CsFrAt₂ [P4/mmm, No. 123] / HSE06 hybrid DFT / average volume per atom 54.4 Å³ per atom
AuKRbAs [P2₁/m, No. 11] / r2SCAN+D4 (remark: doubtful) / mean electronic dielectric constant ε∞ 6.211 / direction-averaged n(0) 2.492
CuIn [P63/mmc], +3% uniaxial strain along [1-100] / GGA-PBEsol / lowest optical phonon frequency at Γ (imaginary shown as negative) 106.2 1/cm
spinel In₂CdO₄ [Fd3̄m, No. 227], [001] axis strained uniaxially by -0.5% / PET-OMat-S (machine-learned potential) / average volume per atom 14.5 Å³ per atom [observed: unstrained In2CdO4 (Fd-3m): volume 13.75 Å³/atom (diffraction)]
Ag4SrPbO4 [C2] / r2SCAN meta-GGA (remark: doubtful) / conduction-band effective mass 0.71 m0
BaPdCuGa [R3m], +3% biaxial strain in the (0001) plane / PET-OMAD-S (machine-learned potential) / lowest optical phonon frequency at Γ (imaginary shown as negative) 43.53 1/cm
hexagonal ZnTe [P6₃mc, No. 186], shear strain of +1.12% between the [0001] and [11̄00] directions / r2SCAN meta-GGA / average nearest-neighbor distance ⟨dNN⟩ 2.644 Å / minimum first-shell coordination distance d_min of Zn 2.643 Å / longest center-to-vertex distance in the Zn coordination polyhedron 2.652 Å
ZnTiHf [P4/nmm, No. 129] / PBEsol+DMFT / maximum long-time d-shell magnetic moment in the paramagnetic phase 0.176 μB / max. d-shell μ_inst 1.700 μB / mass enhancement m*/m 1.110
SnCuZr [P6₃mc, No. 186] / PET-OMAD-S (machine-learned potential) / lowest optical phonon frequency at Γ (imaginary shown as negative) 99.80 1/cm
Zn₄BeSeTe₄ [Imm2, No. 44], biaxially strained by +1.5% in the (100) plane / HSEsol / computed bandgap 2.10 eV
MgCl₂ [I4̄2d, No. 122] / r2SCAN meta-GGA (remark: doubtful: it relaxed to a cell whose proportions differ from the given one's by over 8%; without LO-TO splitting) / highest Γ-point phonon frequency 356 1/cm
MgRhZn [Amm2] / GGA-PBEsol / E_f -0.39 eV per atom
Al₄Zn₂PdNiEu₂ [Amm2, No. 38] / GGA-PBEsol / calculated density 6.363 g/cm³ / average nearest-neighbor distance ⟨dNN⟩ 2.564 Å / unit-cell parameter a 5.868 Å / length of lattice vector b 5.864 Å / lattice constant c 10.73 Å / average distance between Ni and its 5 nearest neighbours 2.398 Å
CdZnHgSe₃ [Cc, No. 9] / HSE06 hybrid DFT / minimum first-shell coordination distance d_min of Zn 2.473 Å / longest center-to-vertex distance in the Zn coordination polyhedron 2.496 Å
La4Ga2SiGe5 [C2] / r2SCAN meta-GGA / average distance between Si and its 3 nearest neighbours 2.430 Å / average distance between Ge and its 3 nearest neighbours 2.485 Å
IrGd [P6₃/mmc, No. 194] / GGA-PBEsol / net magnetic moment μ 3.49 μB/atom